We ran r2SCAN+D3(BJ) on the (101) surface of ZrO2 (P42/nmc) (5.9 Å film) and found that its electron affinity is 2.78 eV. In the lab, ZrO2 (phase not stated) shows an electron affinity of 2.07 eV.

When the (001) facet of α-sodium vanadium trioxide (C2/c) (8.3 Å slab) is calculated with PBE, the theoretical band gap is 2.76 eV. In experiments on bulk NaVO3 (C2/c), the band gap is 3.1 eV (powder, 295 K, diffuse reflectance).

When the (001) facet of monoclinic TiSiGe (P2/c) (6.3 Å slab) is calculated with PBEsol, the density of states within about 0.2 eV of the Fermi level is 0.483 states/eV per atom.

We ran PBEsol on W_Ti in rhombohedral ordered Zr0.5Ti0.5N (R-3m) (sublattice concentration 1/7) and found that its density of states within about 0.4 eV of the Fermi level is 0.399 states/eV per atom.

When the (10-10) surface of ZrTi2N3 (P-3m1) (5.3 Å film) is calculated with r2SCAN, the work function is 4.09 eV.

When C_Sn (site 5 of 5) in monoclinic ordered Sn0.625Si0.375 (Cm) (x_C = 20%) is calculated with LDA, the theoretical gap between filled and empty levels is 0.000 eV.

When a (001)-oriented film of titanium disilicide (TiSi2) (approximately 11 Å thick) is calculated with PBEsol, the work function is 3.79 eV.

When S_N (site 1 of 6) in trigonal ScGaAlN3 (P3m1) (x_S = 5.56%) is calculated with PBE, the lattice constant a is 3.313 Å, the lattice constant c is 16.13 Å, the mean distance from the doped site to its 4 nearest neighbours is 2.423 Å and the change in volume per atom is 3.582 %.